GaS (space group #166) was studied in LDA (remark: without LO-TO splitting), where its highest Γ-point phonon frequency equals 371 cm^-1. In the lab, GaS (3R rhombohedral R-3m) shows a highest zone-centre phonon of 362 cm⁻¹ (film, Raman).

Within r2SCAN+rVV10, InPdLi2 (space group #216) (remark: doubtful; without LO-TO splitting) is found to have a highest Γ-point phonon frequency of 378 cm^-1.

Within PBE, SnHgCaSe3 (space group #174) (remark: without LO-TO splitting) is found to have a highest Γ-point phonon frequency of 239 cm^-1.

Within PBE, NbTiN2 (space group #187) (remark: without LO-TO splitting) is found to have a highest Γ-point phonon frequency of 662 cm^-1.